Computed values

Compound	Symmetry	Case	measured	Functional	Remark	Result
yttrium indium oxide(11-20) surface	P6_3cm	-	-	r²SCAN	-	γ_surf 1.0 J m⁻²
Cu2CoSiO5	C2/m	-	-	r²SCANh	-	computed min. direct gap 2.46 eV; mass density 4.79 g/cm³; decomposition energy ΔE_d (compound minus competing phases) 33 meV/atom
ordered In0.75Ga0.25Sb	P-43m	temperature: 300	-	Boltzmann equation in the hybrid HSE06	-	average phonon broadening relative to mode frequency at 300 K from the BTE with the HSE06 hybrid functional 0.77 %; HSE06 BTE fraction of phonon thermal conductivity arising from intermode tunneling at 300 K 0.82 %
In4Te3	Pnnm	-	formation enthalpy -235.5 kJ/mol, or -0.3487 eV/atom (powder, 298.15 K, bomb calorimetry of the reaction with Te to InTe)	r²SCAN+rVV10	-	ΔH_f -0.4 eV per atom
ordered Sc0.5In0.5N	P-4m2	-	-	PBEsol, with HSE06's band energies	-	acoustic-phonon resistivity share ρ_ac/ρ for electrons (nearest 5%) 5 %; electron momentum relaxation time 120 fs; μ_e (best axis, full e–ph matrix elements) 820 cm2/V·s; magnitude of the Seebeck coefficient at an electron concentration of 10¹⁸ cm⁻³ in that model 290 μV/K; n-type density-of-states effective mass from HSE06 bands 0.29 m₀; electron mobility perpendicular to the c axis in a tetragonal, trigonal or hexagonal crystal 820 cm2/V·s
LaNiAl6	P4/mmm	-	-	r²SCAN	-	ΔH_f -0.5 eV per atom
ZrNb2H6	Immm	-	-	r²SCAN	-	total magnetic moment per atom 0.0 μB per atom
Mg2GeO4	Fd-3m	-	-	r²SCAN	-	maximum acousto-optic figure of merit M_2 for longitudinal waves 0.56 10⁻¹⁵ s³/kg; maximum Brillouin figure of merit n⁷p²/(ρv) 2.1 10⁻⁹ m² s/kg; orientation-averaged dn/dp -1.34 10⁻³ per GPa; max. stress optical coefficient (SOC) 2.95 per TPa
Ca2Pt2Cu	Immm	-	-	isotropic Eliashberg theory in r²SCAN	-	T_c (iso. Eliashberg, r2SCAN) 0.0 K
Ba4Zn3Ga	Pmm2	-	-	Meep, on r²SCAN	-	wire-grid extinction ratio (ER) at λ = 193 nm 0.4 dB; wire grid polarizer transmission (193 nm) 14 %
Nb3Ru5B2	P4/mbm	-	-	phonons alone in r²SCAN, at 300 K	-	electron MFP at 300 K (r²SCAN, incl. SOC correction if any) 5.8 nm; ρ_ph(300 K) from r2SCAN with any SOC correction 101.82 μΩ·cm
Nd3Rh2Ge2	Pbcm	-	-	r²SCAN	-	mass density 8.42 g/cm³; decomposition energy ΔE_d (compound minus competing phases) 4 meV/atom; DOS(E_F) 0.65 per eV per atom
Ti4O5	I4/m	(001) surface	-	r²SCAN	-	γ_surf 1.1 J m⁻²
zirconium dioxide	P4_2/nmc	-	thermal conductivity 3 W/(m K) (tetragonal (Y-TZP), ceramic, yttria-stabilised)	Boltzmann equation in r²SCAN	-	r2SCAN BTE coherent share of κ_lat at 300 K 9.00 %; ratio of maximum to minimum directional lattice thermal conductivity at 300 K from the Boltzmann transport equation with the r2SCAN functional 1.37; 300 K lattice thermal conductivity (LTC) in the lowest-κ direction from r2SCAN Boltzmann transport calculations 4.38 W/mK; average frequency-normalised phonon linewidth at 300 K (Boltzmann transport, r2SCAN) 5.10 %; directionally averaged lattice thermal conductivity κ_L at 300 K from the r2SCAN phonon BTE 5.47 W/mK; r2SCAN orientationally averaged lattice thermal conductivity κ_lat for 20 nm grains at 300 K 3.99 W/mK
BiSb3Se6(301) surface	P2_1/m	-	-	r²SCAN+rVV10	-	γ_surf 0.3 J m⁻²
Co2Si3	Pcca	-	-	r²SCAN	-	net transport spin polarization along the majority-spin direction 0.00 %; ħω_p (minimum over directions) 2.71 eV; ω_p (maximum over directions) 4.11 eV; ρ_0λ 17.6 10⁻¹⁶ Ω m²; best-axis resistivity scaling figure of merit ρ_0 × λ 13.4 10⁻¹⁶ Ω m²; ρλ figure of merit along the least favorable axis 22.6 10⁻¹⁶ Ω m²
Lu4AgHg3	I4/mmm	-	-	r²SCAN+rVV10	-	mass density 12.79 g/cm³; decomposition energy ΔE_d (compound minus competing phases) -1 meV/atom; E_coh per atom 3.47 eV per atom; DOS(E_F) 0.53 per eV per atom
PtTe	P4_2/mmc	-	-	Boltzmann equation in r²SCAN	without scattering by electrons	ratio of maximum to minimum directional lattice thermal conductivity at 300 K from the Boltzmann transport equation with the r2SCAN functional 1.36; 300 K lattice thermal conductivity (LTC) in the lowest-κ direction from r2SCAN Boltzmann transport calculations 15.25 W/mK; mean phonon thermal conductivity at 300 K calculated with the r2SCAN functional 19.0 W/mK
roquesite (copper indium sulfide)	-	-	-	MPB, on r²SCAN with the gap of HSE06	-	minimum pitch between two waveguides at 1310 nm 1130 nm
Mg2HgS3	Fdd2	-	-	r²SCAN	-	κ_ph,a (300 K, r2SCAN BTE) 1.71 W/mK; r2SCAN lattice thermal conductivity κ_L in the b direction at 300 K from the phonon Boltzmann equation 1.77 W/mK; phonon thermal conductivity along the c axis at 300 K from r2SCAN Boltzmann transport calculations 1.79 W/mK; κ-weighted median phonon MFP (r2SCAN, BTE, 300 K) 25.1 nm; r2SCAN-BTE orientationally averaged lattice thermal conductivity at 300 K in the isotopically pure limit 1.78 W/mK; four-phonon contribution to the total scattering rate of heat-carrying phonons at 300 K (BTE, r2SCAN) 23.0 %
LiCu2SbS4	I-42m	-	-	HSE06	-	ΔH_f -0.5 eV per atom
SbAs3Se6	P-1	-	-	r²SCAN+rVV10	-	B_0 20 GPa
MgBeSn2P4	I-4	-	-	r²SCAN	-	high-frequency relative permittivity 9.18; lowest zone-center optical phonon frequency 96 cm-1; highest zone-centre vibrational frequency including the LO shift 532 cm-1; highest principal value of the static permittivity tensor ε(0) 11.72
Fe8Ga2Si(010) surface	C2/m	-	-	r²SCAN	-	E_vac − E_F 4.7 eV
orthorhombic calcium metagermanate perovskite	-	-	volume 10.32 Å³/atom (diffraction)	r²SCAN+rVV10	-	average volume per atom 10 Å^3/atom
BaPbO3	Imma	-	volume 15.44 Å³/atom (diffraction)	B3LYP	-	average volume per atom 16 Å^3/atom
AuSiP	R3m	-	-	HSE06	-	computed min. direct gap 1.61 eV
SrMnPF	P4/nmm	-	-	r²SCAN	-	max. atomic moment 3.74 μ_B; saturation magnetization 0.00 T; FM stabilisation energy against the most favourable competing order -568 meV per magnetic atom
gurimite (barium orthovanadate)	-	-	-	r²SCANh, of the electrons alone, at long wavelengths	-	Δn 0.014; index of refraction 1.883
Ba3Lu2MoO9	P-3m1	-	-	DD-r²SCANH with spin-orbit coupling	-	computed band-gap energy 3.7 eV
BaPd2S4(001) surface	P2_1/m	-	-	r²SCAN	-	γ_surf 0.6 J m⁻²
Hf2Pt	I4/mmm	-	-	r²SCAN, from the Fermi surface	-	⟨ħω_p⟩ 5.32 eV